DFT results

crystal & symmetry & theory & result & observed \\
\hline
Zr2Ti2BiSb & I4mm & r²SCAN & magnetic moment per atom 0.0 μ_B/atom & - \\
SrLa2IrO6 & P21/c & r²SCAN & stiffness coefficient c44 41.3 GPa; stiffness coefficient c55 29.3 GPa; stiffness coefficient c66 63.5 GPa; stiffness coefficient c15 4.5 GPa; stiffness coefficient c25 -15.1 GPa; stiffness coefficient c35 -2.8 GPa & - \\
CaIr3Sn7 & R-3c & r²SCAN & small-sphere absorption in water over the 400–700 nm range 9.9 μm²/μm³; small-sphere absorption in water over the 700–1350 nm range 3.7 μm²/μm³ & - \\
Fe4Ni3 & I4/mmm & r²SCAN & ΔE_f 0.0 eV atom⁻¹ & - \\
La2Y3Ru2 & C2/m & r²SCAN & average atomic basin volume of lanthanum from Bader analysis 29.2 Å³; average atomic basin volume of yttrium from Bader analysis 23.2 Å³; average atomic basin volume of ruthenium from Bader analysis 34.2 Å³ & - \\
Ag6Au3In2 & C2/m & r²SCAN & absorptive part ε_2 of the interband dielectric function averaged from 800 to 2500 nm 34 & - \\
YNiB4 & Cmmm & r²SCAN & unscreened free-electron (Drude) plasma energy 3.60 eV; smallest principal value of unscreened ħω_p 3.03 eV; first (lowest) plasmon energy 19.08 eV; fraction of incident sunlight absorbed by an opaque specimen 53 %; visible light transmittance of a 10 nm film 35 %; spectral extent of optical hyperbolicity 0.00 eV & - \\
BaPd2Al2 & I4/mmm & r²SCAN & real part ε_1 of the complex permittivity for 633 nm light -14; ε_2 at 633 nm 11 & - \\
CaCrO(PO4) & C2/c & r²SCAN+U & avg. spin mag. moment per Cr (own + induced) 3 μB & - \\
CaIr & P63/mmc & r²SCAN & Ir–Ir nearest-neighbor distance 2.40 Å; nearest-neighbour Ca–Ir distance 3.04 Å & - \\
LaRu2 & P63/mmc & r²SCAN & ΔE_f -0.1 eV atom⁻¹ & - \\
KNa2InCl4 & P2/m & r²SCAN+rVV10 & 3p orbital population per K atom (occupied states) 6.0; occupied K 3p band center relative to the valence band maximum -12.82 eV; 5s orbital population per In atom (occupied states) 1.9; occupied In 5s band center relative to the valence band maximum -2.13 eV; 5p orbital population per In atom (occupied states) 0.8; 3p orbital population per Cl atom (occupied states) 5.7 & - \\
K4ThMo4O16 & I41/a & r²SCAN & effective mass of electrons in the (001) plane 2.4 mₑ; electron mass parallel to the c-axis 3.9 mₑ & - \\
Rb2MnInBr6 & Fm-3m & r²SCAN+U+rVV10 & volume 33 A^3/atom & - \\
TaRuPt2 & P4/mmm & r²SCAN & volume 15 A^3/atom & - \\
Hf3CoSi3 & C2/m & r²SCAN & stiffness coefficient c46 1.0 GPa & - \\
CoSb2O3Cl2 & P-1 & r²SCAN+U+rVV10 & magnitude of m_s(Co) with SOC 2.56 μB & - \\
Ti2MoMn3 & P4/mmm & r²SCAN & main component V_zz of the EFG tensor at Ti -0.05 ×10²¹ V/m²; η_Q(Ti) 0.00; magnitude of C_Q(Ti) 0.288 MHz; position of the highest-frequency peak in the titanium NQR spectrum 0.062 MHz; main component V_zz of the EFG tensor at Mo 0.53 ×10²¹ V/m²; η_Q(Mo) 0.00 & - \\
LiFePO4 & Pnma & r²SCAN+U & magnetic moment per atom 0.0 μ_B/atom & saturation moment per atom = 0.6286 μB (orthorhombic olivine, single crystal, in a saturating field, 5 K, pulsed-field magnetization) \\
TiCuGa & Immm & r²SCAN & worst-axis ρ_0λ 32.8 ×10⁻¹⁶ Ω m² & - \\
LiHfPtIn & F-43m & r²SCAN & theoretical bandgap energy 1.2 eV & - \\
samarium iron garnet (Sm3Fe5O12) & - & r²SCAN+U & site-projected moment m(O), neglecting 4f moments 0.07 μB & - \\
Tl2CaFe3F12 & C2/m & r²SCAN+U & net magnetization 0.16 T & - \\
SrPd2Al10 & Cmcm & r²SCAN & electronic density of states at the Fermi level N(E_F) 0.36 per eV per atom & - \\
LaRu2GeAs & I4mm & r²SCAN & CIELAB lightness L* 73; CIELAB a* (+ red, − green) 0.00; color parameter b* 3; chroma (C*_ab) 3 & - \\
La3YIn & Cmcm & r²SCAN & nearest-neighbour Y–In distance 3.46 Å; La–La nearest-neighbor distance 3.47 Å & - \\
YSc3Rh2 & Pmc21 & r²SCAN & mean Bader charge on yttrium atoms 1.50 e; mean Bader charge on scandium atoms 1.38 e; mean Bader charge on rhodium atoms -2.82 e & - \\
LaTe3 & Cmcm & HSE & theoretical E_gap with SO coupling 0.00 eV & band gap = 0 eV (a metal, no gap) \\
Ti3Ag2In3 & Immm & r²SCAN & Ti 3d projected DOS at the Fermi level (states/eV per Ti atom) 0.88; Ag 4d projected DOS at the Fermi level (states/eV per Ag atom) 0.041; In 5s projected DOS at the Fermi level (states/eV per In atom) 0.020; In 5p projected DOS at the Fermi level (states/eV per In atom) 0.15 & - \\
BiIn2Se4 & I4/m & r²SCAN+rVV10 & volume 30 A^3/atom & - \\
BaLaTe2 & P63/mmc & HSE & theoretical bandgap energy 0.0 eV & - \\
PdCuAgAu & P4mm & r²SCAN & interband ε_2 at 3 eV 8.4; interband ε_2 at 5 eV 4.6 & - \\